Calculated properties

Crystal; Symmetry; Case; Theory; Remark; Result; expt.
Fe4Co4Ni5; No. 87; (100)-oriented surface, 8.9 Å thin film; PET-OMat-S (machine-learned potential); -; specific surface energy 2.58 J/m²; -
Pb4SnSSe4; No. 87; (100)-oriented surface, 9.5 Å thin film; LDA; -; EA 3.84 eV; -
Tm; -; (001)-oriented slab, thickness ~8 Å, Zr replacing the outermost Tm atoms; HSE03; -; calculated band gap E_g 0.00 eV; -
Hf2TiNi4Si4; No. 71; Ag at the Ni position, 1-in-12 replacement; HSE06; -; average DOS within approximately ±0.4 eV of the Fermi level 0.261 states/eV per atom; -
Y2Co12P7; P-6; Ta substituting for Y (15-fold site), 1 in 4; PBEsol; -; energy of substitution 1.79 eV; -
MgSc3Ru2; P4/mmm; (110) surface, 4.5 Å film; PBEsol; doubtful; average DOS within approximately ±0.2 eV of the Fermi level 0.719 states/eV per atom; -
In3Al4AsSb6; No. 160; neutral In monovacancy (next to 1 As and 3 Sb), 42-atom cell, chemical potentials of the pure elements; SevenNet-l3i5+D3(BJ) (machine-learned potential); -; energy of formation 0.74 eV; -
Ti2Ni3Si4; No. 64; -; PBEsol; -; "average DOS within approximately ±0.4 eV of the Fermi level 0.471 states/eV per atom; Hill shear modulus 82.31 GPa; Hill Young's modulus E_H 216.0 GPa; Poisson's ratio (Hill) 0.312; longitudinal wave speed c_L in a polycrystal 7.239 km/s; transverse sound velocity v_t of the polycrystalline aggregate 3.784 km/s"; -
ordered Mg0.5Zn0.5Ga2O4; No. 12; neutral Ga monovacancy (6-fold site), 28 atoms per supercell; HSE06; -; "calculated maximum gap around the Fermi energy 2.030 eV; calculated energy gap between occupied and unoccupied states 0.000 eV; net spin magnetic moment per cell 3 μB; maximum atom-resolved spin moment 0.678 μB"; undoped Mg0.5Zn0.5Ga2O4 (alloy, spinel, Fd-3m): optical gap = 4.75 eV (single crystal, 298 K, direct, from α² extrapolation, optical absorption)
ordered InP0.6As0.4; No. 166; (11-20)-oriented surface, 5.8 Å thin film; r²SCAN+D4; doubtful: it includes the strain energy of another functional's geometry; specific surface energy 0.78 J/m²; -
fct CoPt; -; -; r²SCAN+rVV10; -; "average DOS within approximately ±0.4 eV of the Fermi level 0.829 states/eV per atom; spin polarisation near the Fermi level -64.22 %; maximum atom-resolved spin moment 2.173 μB"; ordered moment = 1.7 μB (for Co, on a powder)
full-Heusler Co2FeGe; -; -; PBEsol; -; net magnetization 1.34 Bohr magnetons per atom; saturation moment per atom = 1.43 μB (L2_1)
Co3Pt4Ni; No. 139; -; PBEsol+DMFT; -; "largest local d moment surviving at long times in the paramagnet 1.567 μB; largest instantaneous d-electron local moment 1.900 μB; m*/m_band 3.233"; -
Sn6Si5C; Cm; -; MS-PBEl; -; average DOS within approximately ±0.4 eV of the Fermi level 0.110 states/eV per atom; -
In6N2P3As; No. 156; C at the N position (site 2 of 2), 1-in-8 replacement; PBEsol; doubtful: the moment doesn't fit the electron count, so bands are partly filled on this k-mesh; "net spin magnetic moment per cell 0.509 μB; maximum atom-resolved spin moment 0.065 μB"; -
ordered PbS0.25Se0.75; No. 12; (010)-oriented surface, 6.4 Å thin film; HSE06; -; ionization potential (IP) 4.68 eV; -